First-principles data

1. CaRh2C2 [Fddd]: DFT (LDA) calculated bandgap 0.00 eV
2. Ca2Pd3Si [R-3m, no. 166], +2% biaxial strain in the (11-20) plane: DFT-HSE06 calculated bandgap 0.00 eV
3. Ti2SiSb3 [P-4m2, no. 115]: PBEsol+DMFT calculated bandgap 0.00 eV
4. PtNiS4 [P2/m, no. 10]: HSE06+D3(BJ) calculated bandgap 0.00 eV
5. ZrNiAl-type ScRuSi: DFT-HSE06 calculated bandgap 0.00 eV; vs experiment: ScRuSi (Pnma): band gap = 0 eV (a metal, no gap)
6. NaCl-type ScSe, +2% biaxial strain in the (001) plane, other dimensions held: DFT-r2SCAN calculated bandgap 0.00 eV
7. ZnSbAs2 [Cm, no. 8], on the lattice of SnSbAs2: HISS calculated bandgap 0.00 eV
8. Sr3Ti2SnO9 [P-3m1, no. 164], -3.6% uniaxial strain along [11-20]: DFT-HSE06 calculated bandgap 4.09 eV
9. Sc4GeO8 [C2/m, no. 12]: DFT-HSE06 calculated bandgap 5.18 eV
10. In4GaP2Sb3 [R3m], +2.4% biaxial strain in the (0001) plane: PBE0-1/3 calculated bandgap 1.01 eV
11. K3Ta2BiO9 [P-3m1]: DFT-HSE06 calculated bandgap 2.96 eV
12. Sc5YN6 [Pmmm, no. 47]: DFT-r2SCAN calculated bandgap 0.36 eV
13. CdPb3S3Se [R3m, no. 160]: DFT-HSE06 calculated bandgap 1.06 eV
14. Cu2InAlS4 [I-42m]: DFT (LDA) calculated bandgap 0.46 eV
15. MgLaNO [Pmc21, no. 26]: DFT-HSE06 calculated bandgap 2.08 eV
16. ordered In0.5Al0.5Sb [P3m1, no. 156]: DFT (LDA) calculated bandgap 0.47 eV